Simulation summary

orthorhombic Sc2GaN3 (Immm, #71) / DFT (PBEsol) (remark: without LO-TO splitting) / top optical phonon 596 cm⁻¹
gallium antimonide (GaSb) / PET-MAD-S 1.6 (machine-learned potential) / shear modulus (Hill average) 28.52 GPa / Young's modulus (Hill average) 71.57 GPa / elastic constant C11 74.34 GPa / elastic constant C12 35.76 GPa / elastic constant C44 37.07 GPa / Poisson's ratio (Hill average) 0.255 [expt.: shear modulus 35.4 GPa (zincblende, isotropic polycrystal average), Young's modulus 76 GPa (sphalerite), C11 88.39 GPa (298 K, ultrasonic wave velocities), C12 40.23 GPa (cubic), C44 43.3 GPa (single crystal, 298 K, adiabatic), Poisson's ratio 0.248 (isotropic average of measured elastic constants)]
trigonal K2PtC2 (P-3m1, #164), biaxially strained by +4.5% in the (11-20) plane, cell otherwise fixed / PET-OMat-S (machine-learned potential) (remark: without LO-TO splitting) / top optical phonon 1690 cm⁻¹ [expt.: unstrained K2PtC2 (P-3m1): highest zone-centre phonon 1840 cm⁻¹ (powder, Raman)]
trigonal Co5Pd (P-3m1, #164), uniaxially strained by -1.6% along [1-100] / DFT (PBEsol) / net moment 1.40 μB per atom
Na2Br3 (R-3c) / DFT (PBEsol) / volume 27.9 Å³ per atom
TaNbO5 (P2/m), -2.25% uniaxial strain along [010] / SevenNet-l3i5 (machine-learned potential) / volume 17.6 Å³ per atom
orthorhombic W6Mo (Fmmm, #69), -2% biaxial strain parallel to (010) / DFT (PBEsol) / volume 15.3 Å³ per atom
rhombohedral Cd6Sb3As (R-3m, #166) / DFT (LDA) / density of states within about 0.2 eV of the Fermi level 0.374 states/eV per atom
hexagonal tungsten disilicide (P6_222, #180) / hybrid DFT (HSE06) / computed band gap 0.44 eV [expt.: WSi2 (hexagonal, P6222): band gap 0.4 eV (film, from temperature dependence of resistivity, resistivity versus temperature)]
orthorhombic WFe (Cmmm, #65) / DFT (PBEsol) / volume 13.4 Å³ per atom
rhombohedral InAlN2 (R3m, #160), at a pressure of 3 GPa / DFT (PBEsol) / lattice constant a 3.280 Å / lattice constant c 16.31 Å / density 5.567 g/cm³ / mean distance to the nearest neighbour 1.940 Å / shortest distance from N to its first shell of neighbours 1.851 Å / longest distance from N to its first shell of neighbours 2.160 Å
cubic Ti2Si (Fd-3m, #227) / WC / computed band gap 0.00 eV
trigonal HfTaCN (P3m1, #156), P3m1 ordering, 25% unlike pairs / DFT (PBEsol) / volume 11.5 Å³ per atom
rhombohedral BaSnCl4 (R-3m, #166) / GW (G₀W₀@PBE) / computed smallest direct gap 5.449 eV
Y2Sc3AlN6 (P3m1), +1% biaxial strain in the (0001) plane / PET-OMat-S (machine-learned potential) / energy relative to the unstrained cell 3.156 meV/atom / mean in-plane stress, positive in tension 4.122 GPa
cubic Be4PdZn (F-43m, #216), constrained to the Be4CuZn lattice / DFT (PBEsol) / density of states within about 0.2 eV of the Fermi level 0.160 states/eV per atom
trigonal MgZnO2 (P3m1, #156), P3m1 ordering, 17% unlike pairs / WC (remark: doubtful: it includes the strain energy of another functional's geometry) / energy of formation -2.05 eV per atom
orthorhombic Pd5NiGe3 (Amm2, #38), -1.6% biaxial strain parallel to (001) / BLYP / density of states within about 0.2 eV of the Fermi level 0.236 states/eV per atom
orthorhombic zirconium disilicide (ZrSi2) (Fddd, #70) / DFT (PBE) / density 4.899 g/cm³ / mean distance to the nearest neighbour 2.662 Å / lattice constant a 5.115 Å / lattice constant b 8.697 Å / lattice constant c 8.985 Å / mean distance from the Zr site to its 14 nearest neighbours 2.995 Å [expt.: ZrSi2 (phase not stated): density 4.88 g/cm³ (orthorhombic)]
tetragonal lithium iron phosphate (LiFePO4) (I-4, #82), magnetic ordering: ferromagnetic / DFT (PBEsol) / energy of formation -1.95 eV per atom [expt.: LiFePO4 (triphylite, Pnma): formation enthalpy -1616 kJ/mol (298 K)]
ThTe2 (Pnma) / DFT (PBEsol) (remark: without LO-TO splitting) / top optical phonon 158 cm⁻¹
tetragonal Th2N2S (I4/mmm, #139) / DFT (PBEsol) (remark: without LO-TO splitting) / top optical phonon 586 cm⁻¹
orthorhombic SrPbNd4O8 (Amm2, #38), biaxially strained by +3% in the (010) plane, cell otherwise fixed / DFT (PBE) / mean distance to the nearest neighbour 2.374 Å / shortest distance from Pb to its first shell of neighbours 2.358 Å / longest distance from Pb to its first shell of neighbours 2.358 Å
trigonal GaAl2PAs2 (P3m1, #156), uniaxially strained by +1.5% along [0001] / PET-MAD-S 1.6 (machine-learned potential) / volume 22.2 Å³ per atom